calcium ferrite-type V2NaO4; r2SCAN meta-GGA; density: 4.50 g/cm³; energy above competing phases: -20 meV/atom; cohesive energy: 5.68 eV/atom; states at Fermi level: 0.30 per eV per atom
α-germanium monosulfide; r²SCAN+rVV10; exfoliation energy: 29.7 meV/Å²; exfoliation energy without the dispersion term: 12.55 meV/Å²
(11-4)-oriented monoclinic Fe7Mn6 surface [C2/m, no. 12], slab: large; RPBE; adsorption energy of H by RPBE: -0.479 eV
monoclinic sodium ditellurite [C2/c, no. 15]; HSE06 hybrid DFT; computed least direct gap: 4.26 eV; density: 4.49 g/cm³; energy above competing phases: -1 meV/atom [experimental value: Na2Te2O5 (amorphous): density = 4.2 g/cm³]
monoclinic InRb2Ge4As7 [Cm, no. 8]; r²SCAN+rVV10; volume: 27.5 Å³ per atom
Mg3Fe4V6O24 [P-1]; r2SCAN meta-GGA; volume: 12.4 Å³ per atom
monoclinic Ta4TiS10 [C2/m, no. 12]; r²SCAN+rVV10; density: 6.22 g/cm³; energy above competing phases: 12 meV/atom; cohesive energy: 5.86 eV/atom; states at Fermi level: 0.41 per eV per atom
pilsenite (Bi4Te3); r²SCAN+rVV10; volume: 34.6 Å³ per atom [experimental value: volume = 34.22 Å³/atom (diffraction)]
(110)-oriented tetragonal In2GeTe surface [I-42d, no. 122]; r²SCAN+rVV10; semilocal electron affinity: 4.57 eV; semilocal ionisation energy: 4.81 eV
telluronevskite (Bi3TeSe2); r²SCAN+rVV10; volume: 31.6 Å³ per atom
(01-18)-oriented rhombohedral BiYTe3 surface [R3m, no. 160]; r²SCAN+rVV10; surface energy: 0.48 J/m²
trigonal AlFe2 [P-3m1, no. 164]; r2SCAN meta-GGA; density: 6.23 g/cm³; energy above competing phases: -23 meV/atom; cohesive energy: 4.53 eV/atom; states at Fermi level: 0.37 per eV per atom
triclinic Al17O21N3 [P1, no. 1], As_O; the study of a defect (r²SCAN, along one configuration coordinate); width of the defect's emission band at half its height, at 300 K: 0.72 eV; defect's Huang-Rhys factor: 17.0
rhombohedral Bi10Se3 [R-3m, no. 166]; HSE06+D3; formation energy: -0.15 eV per atom
orthorhombic Zn2MgTe2S [Imm2, no. 44]; r²SCAN+rVV10; density: 4.65 g/cm³; energy above competing phases: 74 meV/atom; cohesive energy: 3.06 eV/atom
cubic Ni7O8 [Fm-3m, no. 225]; r²SCAN+U+rVV10; largest atomic moment: 1.66 μB; magnetisation: 0.00 T; lead of parallel spins over the best other order: -110 meV per magnetic atom
tetragonal Ga2Mg6La [P4/mmm, no. 123]; r2SCAN meta-GGA; shear modulus: 34 GPa; Young's modulus: 83 GPa
cubic BiAgCs2F6 [Fm-3m, no. 225]; r2SCAN meta-GGA; density-of-states mass of the electrons: 2.12 mₑ; density-of-states mass of the holes: 2.31 mₑ; mean hole mass in r2SCAN: 0.95 mₑ; electrons' least distance to the next band, among the states near their edge: 1.18 eV; electron mass in the lightest direction: 0.79 mₑ; electron mass in the heaviest direction: 0.79 mₑ
monoclinic SnTiZr2O8 [P2, no. 3]; r2SCAN meta-GGA; net magnetic moment: 0.00 μB per atom
triclinic PtPd72Si23 [P1, no. 1]; r2SCAN meta-GGA; formation energy: -0.57 eV per atom
rhombohedral Ir3Cu3S8 [R-3m, no. 166]; r2SCAN meta-GGA; net magnetic moment: 0.00 μB per atom
(10-13)-oriented hexagonal Ti4AlN3 surface [P6_3/mmc, no. 194]; r2SCAN meta-GGA; surface energy: 2.30 J/m²
cubic Th31Ca [Pm-3m, no. 221]; DFT (PBEsol); net magnetic moment: 0.00 μB per atom
(111)-oriented monoclinic Zr8ON2 surface [C2/m, no. 12]; r²SCAN+rVV10; surface energy: 2.17 J/m²